{"compound": "rhombohedral potassium niobium oxide (KNbO2)", "space_group": "R3m", "method": "LDA", "volume [Å³ per atom]": 12}
{"compound": "monoclinic In2TeS4", "space_group": "C2/m", "method": "rev-vdW-DF2", "lowest optical phonon at the zone centre (negative if imaginary) [cm⁻¹]": 42.09}
{"compound": "B1 scandium phosphide", "method": "vdW-DF3-opt1", "volume [Å³ per atom]": 18, "observed": "volume 18.74 Å³/atom (diffraction)"}
{"compound": "Zr3AuZn2", "space_group": "P4mm", "method": "r2SCAN+D3(BJ)-ATM+SOC", "volume [Å³ per atom]": 19}
{"compound": "orthorhombic ordered Hf1.5Ti1.5In", "space_group": "C222", "method": "r²SCAN", "density [g/cm³]": 9.463, "mean distance to the nearest neighbour [Å]": 2.949, "lattice constant a [Å]": 5.922, "lattice constant b [Å]": 9.097, "lattice constant c [Å]": 5.920, "mean distance from Ti to its 12 nearest neighbours [Å]": 3.046}
{"compound": "tetragonal BeZnGe2N4", "space_group": "I-4", "method": "HSE06", "calculated band gap [eV]": 3.9}
{"compound": "orthorhombic MgZrCo intermetallic", "space_group": "Cmcm", "method": "LDA", "energy of formation [eV per atom]": -0.2}
{"compound": "monoclinic Li2MgGeS2Se2", "space_group": "C2", "method": "PET-OMAD-S (machine-learned potential)", "shear modulus (Hill average) [GPa]": 15.55, "Young's modulus (Hill average) [GPa]": 41.22, "Poisson's ratio (Hill average)": 0.326, "longitudinal speed of sound in a polycrystal [km/s]": 4.364, "transverse speed of sound in a polycrystal [km/s]": 2.220, "elastic Debye temperature [K]": 264.7}
{"compound": "herzenbergite (tin monosulfide)", "system": "(100) biaxial strain, ε = +2%", "method": "v2-sregTM", "remark": "doubtful: the result may owe much to the strain of another method's geometry", "calculated smallest direct gap [eV]": 1.382, "observed": "unstrained SnS (orthorhombic, Pnma): smallest direct gap 1.3 eV (bulk)"}
{"compound": "trigonal TiCr2CN2", "space_group": "P3m1", "method": "r²SCAN", "volume [Å³ per atom]": 9}
{"compound": "cubic yttrium indium oxide (Y6In2O)", "space_group": "Fm-3m", "method": "r²SCAN", "calculated band gap [eV]": 0.0}
{"compound": "orthorhombic Mg4Mn4Sn2SiGe", "space_group": "Imm2", "method": "SCAN", "remark": "doubtful: it includes the strain energy of another functional's geometry", "energy of mixing from Mg4Mn4Si3Ge and Mg4Mn4Sn3Ge in the I4mm structure [meV/atom]": 18.60}
{"compound": "rutile GeO2", "space_group": "P42/mnm", "system": "+2% uniaxial strain along [110]", "method": "B3LYP", "calculated band gap [eV]": 3.8, "observed": "unstrained GeO2 (rutile, P42/mnm): band gap 4.68 eV (10 K, optical absorption)"}
{"compound": "orthorhombic Ir2GeSb", "space_group": "Pmc21", "method": "PBEsol", "bulk modulus [GPa]": 177}
{"compound": "rhombohedral CdIn2SiO6", "space_group": "R3", "method": "r²SCAN", "static permittivity": 14}
{"compound": "rhombohedral Hg7Se5Te2", "space_group": "R3m", "method": "r2SCAN+D4", "remark": "doubtful: it includes the strain energy of another functional's geometry", "energy of formation [eV per atom]": -0.2}